Calculated properties

At the r2SCAN level, ScBi$_{2}$AlO$_{6}$ (space group R3, no. 146) shows a calculated energy gap of 2.15 eV.
According to GW (G0W0 from PBE), Pb$_{2}$ZrHfO$_{6}$ (space group P4mm, no. 99) has a calculated energy gap of 2.68 eV.
At the HSE06 level, Pb$_{2}$HfTiS$_{6}$ (space group Amm2, no. 38) shows a calculated energy gap of 1.34 eV.
At the LDA level, a 2D slab of Hf$_{2}$SnS$_{6}$ (lattice parameters set to Hf$_{2}$TiS$_{6}$ values) shows a calculated energy gap of 0.76 eV.
At the PBE level, RhCuAl$_{2}$ (space group P4/mmm, no. 123) (lattice parameters set to NiCuAl$_{2}$ values) shows a calculated energy gap of 0.00 eV.
According to HSEsol, AlBP$_{2}$ (space group R3m, no. 160) has a calculated energy gap of 1.07 eV.
According to TPSS, In$_{2}$GaAl$_{2}$P$_{5}$ (space group R3m, no. 160) has a calculated energy gap of 1.27 eV.
According to mBJ, SrTi$_{2}$SnO$_{6}$ (space group P4/mmm, no. 123) (under 1.5 GPa pressure) has a calculated energy gap of 1.83 eV.
According to PBEsol, PbCd$_{3}$S$_{2}$Se$_{2}$ (space group Cm, no. 8) (biaxial ε$_{∥}$ = +1%, (100) plane) has a calculated energy gap of 0.37 eV.
When unstrained KBi2 (Fd-3m) is measured, the band gap is 0 eV (a metal, no gap). According to PBEsol, KBi$_{2}$ (space group Fd$\bar{3}$m, no. 227) (under biaxial strain of +3.6% in the (001) plane, other dimensions fixed) has a calculated energy gap of 0.00 eV.
At the PBE0 level, CdSn$_{2}$O$_{5}$ (space group Cmcm, no. 63) shows a calculated energy gap of 2.47 eV.
At the SCAN level, MoReS$_{3}$Se (space group Pmm2, no. 25) (biaxial ε$_{∥}$ = -2.4%, (010) plane) shows a calculated energy gap of 0.00 eV.
At the GW (G0W0 from PBE) level, Al$_{3}$PAs$_{2}$ (space group P3m1, no. 156) shows a calculated energy gap of 1.97 eV.
At the r2SCAN level, TiWO$_{4}$ (space group Cmmm, no. 65) shows a calculated energy gap of 0.00 eV.
According to r2SCAN, HfTi2MoO8 (space group Cmmm) has a calculated energy gap of 0.00 eV.
Experiment gives unstrained NaSbTe2 (alloy, Fm-3m) a band gap of 0.47 eV. At the HSE06@PBE level, NaSbTe2 (space group R-3m) (+3.6% uniaxial strain along [0001]) shows a calculated energy gap of 1.18 eV.
According to HSE06@PBE, SnSi$_{6}$Ge$_{7}$ (space group C2, no. 5) (under biaxial strain of +1% in the (100) plane, other dimensions fixed) has a calculated energy gap of 0.98 eV.
At the PBE level, Hf5CN4 (space group I4/mmm) (-3% uniaxial strain along [110]) shows a calculated energy gap of 0.00 eV.
According to HSE06@PBE, GeSi$_{3}$O$_{8}$ (space group C2, no. 5) (under biaxial strain of +2% in the (001) plane, other dimensions fixed) has a calculated energy gap of 6.76 eV.
According to PBE, ZnGeSi2N4 (space group I-4) has a calculated energy gap of 0.00 eV.
According to PBEsol, eta-Cu2In (space group P63/mmc) (on the lattice of Ni2In) has a calculated energy gap of 0.00 eV.
At the r2SCAN0 level, La$_{2}$PbSnO$_{6}$ (space group R$\bar{3}$, no. 148) shows a calculated energy gap of 4.31 eV.
Experiment gives GaAlO3 (alloy, R-3c) a band gap of 6.45 eV (film, XPS energy-loss onset). According to HSEsol, GaAlO3 (space group Cm) (+1.6% uniaxial strain along [001]) has a calculated energy gap of 4.86 eV.
According to PBEsol, GeSiO$_{4}$ (space group R$\bar{3}$m, no. 166) has a calculated energy gap of 3.88 eV.
At the PBE level, Pd$_{4}$GeSi$_{3}$ (space group R3, no. 146) (lattice parameters set to Co$_{4}$GeSi$_{3}$ values) shows a calculated energy gap of 0.00 eV.
According to PW91, Ti2AgAl5 (space group P2) has a calculated energy gap of 0.00 eV.
At the GW (G0W0 from PBEsol) level, Sc$_{2}$GaAlN$_{4}$ (space group P3m1, no. 156) shows a calculated energy gap of 3.85 eV.
At the revPBE level, Mn$_{6}$Co$_{2}$CN (space group P4/mmm, no. 123) shows a calculated energy gap of 0.00 eV.
According to PBEsol, HfSnS2Se2 (space group Cm) has a calculated energy gap of 0.00 eV.
At the LDA level, ZnCd$_{3}$S$_{3}$Se (space group P1, no. 1) (P1-ordered, unlike-pair fraction 42%) shows a calculated energy gap of 0.89 eV.
In the lab, MgSiN2 (wurtzite-type superstructure, orthorhombic, Pna21) shows a band gap of 5.6 eV (powder, X-ray absorption and emission spectroscopy). According to PBE+D4, MgSiN$_{2}$ (magnesium silicon nitride) (space group R$\bar{3}$m, no. 166) has a calculated energy gap of 4.21 eV.
According to SCAN, W4GaAlC2 (space group P-6m2) (+0.5% uniaxial strain along [0001]) has a calculated energy gap of 0.00 eV.